Calculations on intermetallic Ni2CuAg3 (#38) with MACE-MPA-0 (machine-learned potential) yield a formation energy of 0.19 eV/atom. With PBE0, we obtain for Y4MgZnS8 (yttrium magnesium zinc sulfide) (#216) a calculated widest gap near the Fermi level of 2.872 eV and a calculated gap between filled and empty levels of 2.872 eV. With r²SCAN, we obtain for Ge3SnSi2N8 (#6) a volume of 12.3 Å³/atom. With PBE+D3(BJ), we obtain for ordered W0.75Mo0.25S2 (#44) a formation energy of -0.98 eV/atom. Calculations on ordered Sn0.4Ge0.6 (#8) with PBE+D3 (remark: doubtful: it includes the strain energy of another functional's geometry) yield a formation energy of 0.06 eV/atom. Calculations on a neutral Si antisite on the C site in ordered Sn0.25Si0.75C (#215) (64 atoms/cell) with r²SCAN+D3(BJ) yield a calculated widest gap near the Fermi level of 1.270 eV and a calculated gap between filled and empty levels of 1.270 eV. In the lab, bulk SnO2 (P42/mnm) shows a band gap of 3.6 eV (bulk). With HSE06@PBE, we obtain for the (0001) surface of SnO2 (P3221) (14.6 Å film) a calculated smallest direct gap of 3.263 eV. Calculations on the (11-20) surface of ordered InP0.6Sb0.4 (#160) (6.5 Å slab) with PBE (remark: doubtful: it includes the strain energy of another functional's geometry) yield a surface energy of 0.43 J/m2. With r²SCAN+D3(BJ), we obtain for a 2D sheet of PAsO4 (#62) (2 layers thick) a cleavage energy of 1.02 J/m2. With PBE, we obtain for a neutral Te monovacancy (site 1 of 2) in mitrofanovite Pt3Te4 (28 atoms/cell) a density of states within about 0.4 eV of the Fermi level of 0.391 states/eV per atom. Calculations on Hf4Ti2SiGeO16 (P-4m2) with PBEsol yield a lattice constant a of 6.688 Å and a lattice constant c of 6.228 Å. With LDA, we obtain for a substitutional In impurity at the W site in NbWS4 (niobium tungsten sulfide) (#164) (with 16.7% indium) (remark: doubtful) a density of states within about 0.4 eV of the Fermi level of 0.460 states/eV per atom. Calculations on the (110) surface of LiAsSe2 (#12) (10.8 Å slab) with HSE06@PBE (remark: doubtful: the cells may differ in a second way, such as a distortion that only some of them made, so their differences needn't come from the stated change) yield an ionization potential of 5.24 eV. When ZrGeTe4 (Cmc21) is measured, the volume is 29.04 Å³/atom (150 K, diffraction). Calculations on ZrGeTe4 (#36) with PET-OMat-S (machine-learned potential) yield a volume of 31.5 Å³/atom. With PBE, we obtain for a neutral Ga antisite on the Sc site in ScInGa2Se6 (scandium indium gallium selenide) (#164) (40 atoms/cell) a density of states within about 0.4 eV of the Fermi level of 0.283 states/eV per atom. With revPBE, we obtain for a neutral Ge antisite on the Si site (next to 1 C) in Si3CGe2 (#8) (30 atoms/cell) a density of states within about 0.4 eV of the Fermi level of 0.090 states/eV per atom. In experiments on Sb2Se3 (Pnma), the electron affinity is 4.15 eV. With r²SCAN+D4, we obtain for a 2D sheet of antimony(III) selenide (#62) (2 layers thick) an electron affinity of 4.20 eV. With r²SCAN+rVV10, we obtain for a substitutional Al impurity at the Sn site (next to 6 S) in SnSSe (#156) (with 25% aluminum) a mean distance from the doped site to its 6 nearest neighbours of 2.456 Å and a change in volume per atom of -5.848 %. Calculations on Ga3AsSb2 (#156) with PBE yield a calculated band gap of 0.00 eV. With r²SCAN, we obtain for the (11-20) surface of K4HgP2 (potassium mercury phosphide) (#166) (14.0 Å slab) a calculated band gap of 0.86 eV. With PBEsol, we obtain for ZrHfNi3CoSi4 (#3) a mean distance from Co to its 4 nearest neighbours of 2.233 Å and a mean distance from Ni to its 4 nearest neighbours of 2.243 Å. Calculations on a substitutional Cl impurity at the Te site (site 1 of 2) in scandium monotelluride (#194) (with 6.25% chlorine) with r²SCAN yield a lattice constant a of 4.126 Å, a lattice constant c of 13.81 Å, a mean distance from the doped site to its 6 nearest neighbours of 3.157 Å and a change in volume per atom of -0.190 %. Calculations on Al2PN (P-4m2) with PBEsol yield a density of states within about 0.4 eV of the Fermi level of 0.094 states/eV per atom and an energy of mixing from AlN and AlP in the F-43m structure of 274.0 meV/atom. With LDA, we obtain for the (001) surface of AuSn2 (I4/mmm) (6.5 Å film) a surface energy of 0.40 J/m2. With r²SCAN, we obtain for cubic Rb3Bi (Fm-3m) a volume of 45.6 Å³/atom. Experimentally, bulk ZrO2 (tetragonal, P42/nmc) has a band gap of 5.8 eV. Calculations on the (100) surface of t-zirconium oxide (9.1 Å slab) with HSE06@PBE yield a calculated band gap of 4.73 eV. Calculations on a substitutional Sb impurity at the Ge site in ordered Ge0.25Si0.75 (#38) (doped at 1 in 8, biaxially strained by +0.75% in the (11-20) plane) with PBEsol yield a substitution energy of 0.86 eV. Calculations on the (010) surface of titanium monosilicide (#65) (16.8 Å slab) with PET-OMAD-S (machine-learned potential) yield a surface energy of 1.27 J/m2. Calculations on a sheet of 3R-MoSSe (R3m) (1 layer) with r²SCAN (remark: doubtful) yield an electron affinity of 4.46 eV. With PBEsol, we obtain for a neutral Si vacancy (site 2 of 6) in Si6C5Ge (P1) (36-atom cell, from the pure elements) a formation energy of 5.72 eV. Experimentally, SiO2 (amorphous) has an ionisation energy of 9.4 eV. With revPBE, we obtain for the (100) surface of rutile-type silicon dioxide (6.3 Å slab) an ionization potential of 8.43 eV. With vdW-DF, we obtain for the (010) surface of Lu2Sc3N5 (lutetium scandium nitride) (#71) (9.2 Å slab) an electron affinity of 3.06 eV.